{"formula": "MgZrCo₂", "sg": "Fm-3m, no. 225", "case": "(110) slab, 6.5 Å film", "xc": "r2SCAN", "surface formation energy [J/m^2]": 2.10}
{"formula": "ordered Sn₀.₁₂₅Ge₀.₆₂₅Si₀.₂₅", "sg": "Pm, no. 6", "xc": "B1WC", "remark": "doubtful", "calculated widest DOS gap near the Fermi level E_F [eV]": 0.207, "calculated E_LUMO − E_HOMO [eV]": 0.207}
{"formula": "Ba₂PtNi", "sg": "R3m, no. 160", "case": "Hᵢ[0] defect, 28-atom cell, from the pure elements", "xc": "LDA", "remark": "doubtful: it includes the strain energy of another functional's geometry", "defect formation enthalpy ΔH_f [eV]": -0.63}
{"formula": "AgAlS₂", "sg": "P3m1, no. 156", "case": "Fe_Ag defect, 1 in 9", "xc": "LDA+U", "calculated E_LUMO − E_HOMO [eV]": 0.605}
{"formula": "ordered In₀.₂₅Al₀.₇₅N", "sg": "R3m, no. 160", "case": "(11-20) slab, 4.8 Å film", "xc": "HSEsol+SOC", "calculated band gap E_g [eV]": 1.99}
{"formula": "ZnO₂", "sg": "Pa-3, no. 205", "xc": "DD-r²SCANH", "calculated band gap E_g [eV]": 5.45, "experimental value": "ZnO2 (Pa-3): band gap 4.6 eV (nanostructure, optical absorption)"}
{"formula": "LaRu₂NiGa₄", "sg": "R-3m, no. 166", "xc": "PBEsol", "incompressibility [GPa]": 125}
{"formula": "MgCd2S3", "sg": "Cmc21", "case": "(100) surface, 12.2 Å film", "xc": "r2SCAN", "VBM depth below vacuum [eV]": 6.62}
{"formula": "Mg2Cd3Te5", "sg": "Imm2", "case": "(100) surface, 4.6 Å film", "xc": "PBEsol", "surface formation energy [J/m^2]": 0.27}
{"formula": "In₅Al₂As₆Sb", "sg": "Cm, no. 8", "xc": "r2SCAN", "lattice constant a [Å]": 30.58, "b [Å]": 4.271, "c lattice constant [Å]": 6.036}
{"formula": "Ca3Ni2Ga4", "sg": "C2/m", "case": "(010) surface, 4.3 Å film", "xc": "r2SCAN", "N(E) within ~0.2 eV of E_F [states/eV per atom]": 0.541}
{"formula": "CaLaPt4", "sg": "F-43m", "case": "neutral Ca-on-La antisite, 24-atom cell, from the pure elements", "xc": "HSE06", "remark": "doubtful: it includes the strain energy of another functional's geometry", "defect formation enthalpy ΔH_f [eV]": 0.87}
{"formula": "wakefieldite (YVO₄)", "xc": "HSE06", "calculated widest DOS gap near the Fermi level E_F [eV]": 4.588, "calculated E_LUMO − E_HOMO [eV]": 4.588, "experimental value": "band gap 3.5 eV (host of activated phosphor)"}
{"formula": "La₂Ni", "sg": "C2/m, no. 12", "xc": "PBEsol", "θ_D from elastic constants [K]": 163.2}
{"formula": "TaMoFe₄", "case": "thin (10-10)-oriented layer, about 8 Å thick", "xc": "PBEsol", "N(E) within ~0.2 eV of E_F [states/eV per atom]": 1.390, "spin polarization near E_F [%]": -9.37, "largest on-site spin moment [Bohr magnetons]": 2.226}
{"formula": "BaHfN₂", "sg": "P4/nmm, no. 129", "case": "Ti_Hf defect, 1 in 8", "xc": "r2SCAN", "calculated widest DOS gap near the Fermi level E_F [eV]": 1.531, "calculated E_LUMO − E_HOMO [eV]": 1.531, "experimental value": "undoped BaHfN2 (P4/nmm): band gap 2.17 eV (polycrystal, optical absorption edge)"}
{"formula": "Ru₆Al₅P", "sg": "Immm, no. 71", "xc": "SevenNet-l3i5 (machine-learned potential)", "Voigt–Reuss–Hill shear modulus [GPa]": 60.76, "modulus of elasticity (Hill average) [GPa]": 166.8, "Voigt-Reuss-Hill Poisson ratio ν_VRH": 0.372, "v_L (polycrystal) [km/s]": 6.109, "aggregate shear-wave velocity V_S [km/s]": 2.756, "θ_D from elastic constants [K]": 390.0}
{"formula": "Sc4Co2Cu", "sg": "R-3m", "xc": "MS-PBEl", "N(E) within ~0.2 eV of E_F [states/eV per atom]": 0.648}
{"formula": "NbTe₄", "sg": "C2/c, no. 15", "case": "In_Nb defect, 1 in 6", "xc": "BLYP", "remark": "doubtful: it includes the strain energy of another functional's geometry", "substitution energy [eV]": 1.86}
{"formula": "Mg₂HgZn₂Te₅", "sg": "Imm2, no. 44", "case": "(100) slab, 8.9 Å film", "xc": "PET-MAD-S 1.6 (machine-learned potential)", "surface formation energy [J/m^2]": 0.32}
{"formula": "Mn₆FePt", "sg": "P4/mmm, no. 123", "case": "Os_Fe defect, 1 in 4", "xc": "PBEsol", "remark": "doubtful", "lattice constant a [Å]": 3.596, "c lattice constant [Å]": 7.101, "avg. dopant–NN distance (12 neighbors) [Å]": 2.532, "change in average atomic volume [%]": 1.440}
{"formula": "ordered Sn₀.₆Si₀.₄", "sg": "R3m, no. 160", "xc": "PET-OMAD-S (machine-learned potential)", "volume per atom [Å³/atom]": 28.3}
{"formula": "delta-AuSn", "sg": "P6₃/mmc, no. 194", "case": "Pd_Au defect, 1 in 16", "xc": "r2SCAN", "lattice constant a [Å]": 4.335, "c lattice constant [Å]": 5.606, "avg. dopant–NN distance (8 neighbors) [Å]": 2.792, "change in average atomic volume [%]": -0.836}
{"formula": "Na₃Bi", "sg": "P-3c1, no. 165", "case": "(0001) slab, 14.4 Å film", "xc": "LDA", "VBM depth below vacuum [eV]": 3.11}
{"formula": "FeIrPt₆", "sg": "I4/mmm, no. 139", "xc": "r2SCAN", "formation energy from the elements [eV per atom]": -0.15}
{"formula": "Mg₂CdZn₃S₆", "sg": "Cm, no. 8", "case": "Br_S defect (next to 2 Cd and 2 Zn), 1 in 12", "xc": "LDA", "remark": "doubtful: it includes the strain energy of another functional's geometry", "substitution energy [eV]": 1.62}
{"formula": "CdSn₂S₃", "sg": "Imm2, no. 44", "case": "2D sheet, 1 layer", "xc": "r²SCAN+rVV10", "remark": "doubtful: it relaxed to a cell whose proportions differ from the given one's by over 8%", "VBM depth below vacuum [eV]": 5.02}
{"formula": "ScIn₂Te₄", "sg": "Imma, no. 74", "xc": "PBEsol", "formation energy from the elements [eV per atom]": -0.55}
{"formula": "Mo₂C", "sg": "P-31m, no. 162", "case": "Fe_Mo defect, 1 in 18", "xc": "r2SCAN", "substitution energy [eV]": 0.75}
{"formula": "V₃Cr₄", "sg": "R3m, no. 160", "case": "(11-20) slab, 10.1 Å film", "xc": "PBEsol", "surface formation energy [J/m^2]": 3.28}
{"formula": "PtAgCu8Al2", "sg": "P1", "case": "Li substituting for Ag, 1 in 4", "xc": "LDA", "N(E) within ~0.4 eV of E_F [states/eV per atom]": 0.276}
{"formula": "NaGeP", "sg": "P3m1, no. 156", "case": "V_Ge[0] defect, 72-atom cell, from the pure elements", "xc": "BEEF-vdW", "remark": "doubtful: it includes the strain energy of another functional's geometry", "defect formation enthalpy ΔH_f [eV]": 2.48}